Within GFN1-xTB (tight binding), a sheet of TiSSe is found to have an average in-plane Young's modulus Y_2D of 41.62 N/m.
Within GFN1-xTB (tight binding), Si3Ge2Sn (space group P3m1, No. 156) (uniaxial [0001] strain of +1%, laterally clamped) is found to have a strain energy E_s of 1.036 meV/atom and a σ (uniaxial, tension positive) of 1.369 GPa.
Within DFT-PBE, cubic Na3SbSe4 (space group I-43m) (remark: without LO-TO splitting) is found to have an ω_max(Γ) of 243 cm^-1.
Within PBE0, ordered HfSn0.5Ge0.5O4 (space group Immm, No. 71) is found to have a calculated band gap of 4.50 eV.
Within DFT-PBEsol, ordered W0.5Mo0.5N (space group P3m1, No. 156) ((0001) in-plane biaxial strain of +1%) is found to have a DOS within ~0.4 eV of E_F of 0.388 states/eV per atom, a strain energy E_s of 4.525 meV/atom and an average in-plane stress (tensile positive) of 7.408 GPa.
Within DFT-PBEsol, PbSiGe2 (space group R3m, No. 160) is found to have a volume per atom of 26.0 Å³ per atom.
cubic CsO4Cl (uniaxial strain ∥ [110]: +0.5%) was studied in DFT (LDA), where its strain energy E_s equals 0.033 meV/atom and its σ (uniaxial, tension positive) equals 0.119 GPa.
hcp Al ((0001) in-plane biaxial strain of -0.5%) was studied in DFT (r2SCAN), where its volume per atom equals 15.8 Å³ per atom. Experiment gives unstrained Al (Fm-3m) a volume of 16.60 Å³/atom (diffraction).
h-BN (space group P63/mmc) (at 1.5 GPa) was studied in mBJ, where its calculated band gap equals 5.11 eV. Measurements on BN (hexagonal layered, P63/mmc) at ambient pressure find a band gap of 6.08 eV (two-photon excitation spectroscopy).
Within revPBE, a two-dimensional (2D) nanosheet of PbMnCl2I2 (+2.4% in-plane biaxial strain) (remark: doubtful) is found to have a conduction-band effective mass of 2.66 m0.
Si2GeO6 (space group C222, No. 21) ((010) in-plane biaxial strain of -1%) was studied in DFT (r2SCAN), where its strain energy E_s equals 1.797 meV/atom and its average in-plane stress (tensile positive) equals -1.887 GPa.
ordered Sn0.5Si0.5O2 (space group Cmmm, No. 65) (+1.8% [100]/[001] shear strain) was studied in HSE06@PBE, where its calculated minimum direct energy gap equals 3.659 eV.
TaSbO5 (space group Pm) was studied in HSE06@PBE, where its calculated band gap equals 2.69 eV.
Hf3Mo3CN5 (space group P3m1, No. 156) was studied in DFT-PBEsol, where its DOS within ~0.4 eV of E_F equals 0.495 states/eV per atom.
Cd6SSe5 (space group R3, No. 146) was studied in optB88-vdW, where its volume per atom equals 29.0 Å³ per atom.
CoPt (space group Pm-3m, No. 221) was studied in DFT-PBE, where its ΔE_f equals 0.05 eV/atom. In experiments on CoPt (P4/mmm), the formation enthalpy is -25 kJ/mol (thermochemical compilation).